Computed values

Formula; Space group; Case; Functional; Remark; net magnetization [μB per atom]; experiment
Na2MnSnS4; I-4; on the lattice of Na2MnSnSe4; DD-PBE0; -; 0.00; -
Ru2Ir9Co; P4/mmm; (001) in-plane biaxial strain of -1.2%; r2SCAN; doubtful; 0.19; -
cubic strontium ferrate(IV); -; -; r²SCAN+SOC; -; 0.79; saturation moment per atom 0.7 μB (in a saturating field, 4 K, pulsed-field magnetization along [111])
vanadium monosulfide (VS); P6_3mc; -; optPBE-vdW; -; 1.40; -